trigonal BeSe2Zn (No. 156), uniaxial strain ε = -1.5% along [0001] by OFR2 → volume per atom 19.6 A^3/atom
rhombohedral Al3CuNbTa (No. 160) by GGA-PBEsol → volume per atom 14.8 A^3/atom
tetragonal Hf3N4Nb (No. 139) by HSE06 hybrid DFT → volume per atom 11.3 A^3/atom
tetragonal NbSi2Ti2 (No. 127), uniaxial strain ε = -1.5% along [110] by r2SCAN meta-GGA → volume per atom 15.2 A^3/atom
Y3Ga (P4/mmm) by GGA-PBEsol → volume per atom 26.7 A^3/atom
tetragonal AgAuCu2 (No. 139) by r2SCAN+D3(BJ) → volume per atom 14.1 A^3/atom
tetragonal VZnZr (No. 129), at p = 2.5 GPa by GGA-PBEsol → volume per atom 16.0 A^3/atom
tetragonal yttrium oxyfluoride (YOF) (No. 129) by GGA-PBEsol → volume per atom 11.4 A^3/atom [lab value: YOF (R-3m): volume = 13.10 Å³/atom (diffraction)]